DFT results

Q: What does PBEsol with the coupling to phonons give for rhombohedral Mo<sub>3</sub>Re (space group #166)?
A: The Sommerfeld coefficient γ is 16.33 mJ/(mol K²).

Q: What does r2SCAN+rVV10 give for hexagonal CsHgSb (space group #194)?
A: The volume is 39.4 Å³ per atom.

Task: estimate the r²SCAN result for monoclinic MgGe(PO<sub>4</sub>)<sub>2</sub> (space group #12) (temperature: 300).
Answer: lattice thermal conductivity in its best direction at 300 K by the Boltzmann equation in r2SCAN 14.03 W/(m K), lattice thermal conductivity in r2SCAN at 300 K in the worst direction 5.02 W/(m K), ratio of the lattice thermal conductivity in r2SCAN at 300 K in the best direction to that in the worst 2.8, mean lattice thermal conductivity with one isotope of each element at 300 K by the Boltzmann equation in r2SCAN 10.36 W/(m K), mean width of the phonons, as a share of their frequency, at 300 K by the Boltzmann equation in r2SCAN 1.6 % and free path beyond which half of the heat is carried at 300 K by the Boltzmann equation in r2SCAN 31.6 nm

Task: estimate the r²SCAN result for cubic sodium tetrathiovanadate (space group #217).
Answer: volume 21.7 Å³ per atom
Measurements on Na3VS4 (P-421c) find a volume of 22.65 Å³/atom (293 K, diffraction).

Task: estimate the r²SCAN result for cubic Y<sub>2</sub>PtZn (space group #225).
Answer: density 8.39 g/cm³, cohesive energy 4.69 eV/atom and states at Fermi level 0.454 per eV per atom

Q: What does r²SCAN give for rhombohedral TcRh<sub>3</sub> (space group #166)?
A: The volume is 13.8 Å³ per atom.

Q: What does r2SCAN, for the best-conducting or the mean polarisation give for PdPb2 (space group I4/mcm)?
A: The energy of the lowest plasmon for the best-conducting or the mean polarisation is 11.76 eV.

Task: estimate the r²SCAN result for LaY2IrCl3 (space group P21/m, monoclinic).
Answer: net moment 0.00 μB per atom

Task: estimate the the free ion's multiplets result for YbAg4 (space group I4/m).
Answer: free f ion's effective moment at 300 K 0.00 μB

Task: estimate the r²SCAN result for Fe4ZnB4 (space group Pmmn, orthorhombic).
Answer: volume 8.7 Å³ per atom

Task: estimate the r2SCAN+rVV10 result for tetragonal NaPd<sub>3</sub>TeCl (space group #139).
Answer: energy of formation -0.78 eV per atom

Q: What does LDA give for tetragonal LiAcBi<sub>2</sub>Te (space group #129)?
A: The density is 8.92 g/cm³ and the states at Fermi level is 0.41 per eV per atom.

Q: What does r2SCAN+D4 give for orthorhombic antimony(III) oxyfluoride (space group #57)?
A: The net moment is 0.00 μB per atom.

Q: What does PBEsol give for orthorhombic Sr<sub>2</sub>Rh<sub>2</sub>Sn (space group #71)?
A: The net moment is 0.00 μB per atom.

Q: What does r2SCAN+rVV10 give for triclinic Si<sub>4</sub>O<sub>7</sub>S (space group #1)?
A: The energy of formation is -2.71 eV per atom.

Task: estimate the G₀W₀@r2SCAN (with r2SCAN's spin-orbit coupling added) result for orthorhombic NbNS (space group #59).
Answer: calculated least direct gap by G0W0 with spin-orbit coupling 1.01 eV and calculated excess of the least direct gap over the band gap by G0W0 with spin-orbit coupling 0.00 eV